crystal, space group, theory, result, measured
CsAuGa, Cmce, DFT (r2SCAN), density 5.79 g/cm³; cohesive energy 2.49 eV/atom; states at Fermi level 0.564 per eV per atom, -
FeWCl5, C2/m, r²SCAN+U+rVV10, calculated least direct gap 2.96 eV, -
Ca4P2O, I4/mmm, AFQMC on cohesion (with the RPA's size correction), cohesive energy by AFQMC 4.27 eV per atom; share of the cohesive energy that comes from correlation 35 %, -
Na3NiF6, P-1, r²SCAN+U, volume 12.1 Å³ per atom, Na3NiF6 (P21/c): volume 12.11 Å³/atom (diffraction)